{"formula": "rutile MnF2", "sg": "P42/mnm", "observed": "shear modulus = 31.65 GPa (rutile, 300 K, Hill average of single-crystal constants, pulse ultrasonic), Poisson's ratio = 0.341 (rutile, 300 K, Hill average of single-crystal constants, pulse ultrasonic), C11 = 102.4 GPa (rutile, single crystal, 300 K, ultrasonic velocity), C12 = 78 GPa (rutile, single crystal, resonance frequency), C13 = 70.7 GPa (rutile, single crystal, 300 K, ultrasonic velocity)", "xc": "BLYP", "shear modulus (isotropic average) [GPa]": 27.6, "isotropic modulus of elasticity E [GPa]": 74.4, "isotropic Poisson's ratio": 0.347, "elastic tensor component C11 [GPa]": 94.9, "elastic tensor component C12 [GPa]": 71.2, "elastic tensor component C13 [GPa]": 64.5}
{"formula": "rock-salt lithium iodide", "observed": "shear modulus = 10.89 GPa (rock salt, single crystal, 295 K, Hill average of single-crystal constants, ultrasonic pulse), Young's modulus = 27.45 GPa (NaCl structure, polycrystal, 298 K, Voigt-Reuss-Hill average of single-crystal constants, from single-crystal elastic constants), Poisson's ratio = 0.264 (single crystal, 300 K), C11 = 28.5 GPa (300 K), C12 = 14 GPa (300 K)", "xc": "vdW-DF-cx", "shear modulus (isotropic average) [GPa]": 15.4, "isotropic modulus of elasticity E [GPa]": 37.7, "isotropic Poisson's ratio": 0.222, "elastic tensor component C11 [GPa]": 43.5, "elastic tensor component C12 [GPa]": 12.1, "elastic tensor component C13 [GPa]": 12.1}
{"formula": "In5CoCe", "sg": "#123", "xc": "LDA", "shear modulus (isotropic average) [GPa]": 48.6, "isotropic modulus of elasticity E [GPa]": 123, "isotropic Poisson's ratio": 0.263, "elastic tensor component C11 [GPa]": 153, "elastic tensor component C12 [GPa]": 48.4, "elastic tensor component C13 [GPa]": 56.0}
{"formula": "OsNaO3", "sg": "#62", "xc": "r2SCAN", "shear modulus (isotropic average) [GPa]": 100, "isotropic modulus of elasticity E [GPa]": 251, "elastic tensor component C11 [GPa]": 303, "elastic tensor component C12 [GPa]": 76.7, "elastic tensor component C13 [GPa]": 152, "elastic tensor component C44 [GPa]": 74.3}